Simulation summary

| compound | symmetry | system | method | remark | E_f [eV per atom] | experiment |
|---|---|---|---|---|---|---|
| trigonal TiTa2Mo6 | #162 | - | SevenNet-0 (machine-learned potential) | - | -0.23 | - |
| InAl5SbAs5 | Pm | - | r2SCAN | - | -0.50 | - |
| Mn3B4 | Immm | - | PET-OMat-S (machine-learned potential) | - | -0.44 | formation enthalpy = -236.4 kJ/mol (orthorhombic, 298 K) |
| monoclinic Fe5Co2Ni5 | #12 | - | PBEsol | - | -0.01 | - |
| tetragonal TiPd7 | #139 | - | HSE06 | doubtful: it includes the strain energy of another functional's geometry | -0.48 | - |
| orthorhombic BeCdSe2 | #26 | - | r2SCAN | - | -0.80 | - |
| trigonal TiWP2 | #164 | - | r2SCAN | - | -0.82 | - |
| tetragonal TaMo2B2 | #127 | - | rSCAN | doubtful: it includes the strain energy of another functional's geometry | -0.49 | - |
| tetragonal Mo8C3P | #89 | - | mBEEF | doubtful: it includes the strain energy of another functional's geometry | 0.18 | - |
| tetragonal YSc2Sb3 | #139 | - | SevenNet-0 (machine-learned potential) | - | -1.02 | - |
| orthorhombic Ti5ReMo2 | #25 | - | SG4 | - | -0.11 | - |
| tetragonal Ta5Te2 | #139 | two-dimensional structure, 1 monolayer | rMS-RPBEl | doubtful: it includes the strain energy of another functional's geometry | -0.19 | - |
| tetragonal ScZrRuIn | #99 | - | OFR2 | doubtful: it includes the strain energy of another functional's geometry | -0.55 | - |
| orthorhombic SiSe2 | Ibam | - | r2SCAN+D3(BJ) | - | -0.49 | formation enthalpy = -180 kJ/mol, or -0.61 eV/atom (298 K, thermochemical tables) |
| hexagonal Sc2CS | #194 | - | SevenNet-l3i5 (machine-learned potential) | - | -1.34 | - |
| CrAl | Imma | - | r2SCAN | doubtful: it includes the strain energy of another functional's geometry | 0.01 | - |